Simulation summary

| formula | space group | case | measured | functional | remark | result |
|---|---|---|---|---|---|---|
| Zr5O8 | No. 166 | - | - | LDA | - | density of states within about 0.4 eV of the Fermi level 0.235 states/eV per atom |
| PdNi | No. 63 | FM spin arrangement | - | r2SCAN | - | density of states within about 0.4 eV of the Fermi level 1.277 states/eV per atom; spin polarisation near the Fermi level -72.88 %; largest spin moment on one atom 0.893 μB |
| GaB2As3 | No. 186 | same cell size and shape as AlB2As3 | - | PBEsol | - | density of states within about 0.4 eV of the Fermi level 0.117 states/eV per atom |
| ZrW2MoSe3S5 | No. 6 | - | - | rev-vdW-DF2 | - | density of states within about 0.4 eV of the Fermi level 0.314 states/eV per atom |
| GaIn2N3 | No. 38 | - | - | PBEsol | - | density of states within about 0.4 eV of the Fermi level 0.146 states/eV per atom |
| TaTiPtAl3 | No. 164 | P-3m1 atomic arrangement with 62% mixed pairs | - | r2SCAN | - | density of states within about 0.4 eV of the Fermi level 0.624 states/eV per atom; energy relative to the P63mc order -7.473 meV/atom |
| Ag12NiIn3 | No. 123 | +2.4% uniaxial deformation along [001], cell otherwise fixed | - | SOGGA11 | - | density of states within about 0.4 eV of the Fermi level 0.390 states/eV per atom |
| Cd5SnSe4Te2 | No. 25 | - | - | r2SCAN | - | density of states within about 0.4 eV of the Fermi level 0.236 states/eV per atom |
| BaAuZn | Cmcm | - | - | HSE06 | - | density of states within about 0.4 eV of the Fermi level 0.528 states/eV per atom |
| HfSn3S4Se2Te2 | No. 8 | - | - | rev-vdW-DF2 | - | density of states within about 0.4 eV of the Fermi level 0.285 states/eV per atom |
| VRu2Ga | No. 225 | - | - | BLYP | - | density of states within about 0.4 eV of the Fermi level 0.361 states/eV per atom |
| Pt2NiPdTe8 | P-1 | - | - | SG4 | - | density of states within about 0.4 eV of the Fermi level 0.466 states/eV per atom |
| Cu4SiGeTe6 | No. 8 | (100)-plane biaxial strain: -2.4% | - | r2SCAN | - | density of states within about 0.4 eV of the Fermi level 0.211 states/eV per atom; energy relative to the unstrained cell 11.29 meV/atom; mean in-plane stress, positive in tension -2.954 GPa |
| Sr2CuFeO3Se | No. 129 | - | ordered moment = 4.07 μB (for Fe, 1.5 K, neutron powder diffraction) | LDA | - | density of states within about 0.4 eV of the Fermi level 0.395 states/eV per atom; spin polarisation near the Fermi level -62.19 %; largest spin moment on one atom 3.175 μB |
| TaPd2Cu | Fmmm | on the lattice of VPd2Cu | - | PBEsol | doubtful: it relaxed to a cell whose proportions differ from the given one's by over 8% | density of states within about 0.4 eV of the Fermi level 0.501 states/eV per atom |
| V3Mo13 | No. 38 | - | - | r2SCAN+SOC | - | density of states within about 0.4 eV of the Fermi level 0.533 states/eV per atom |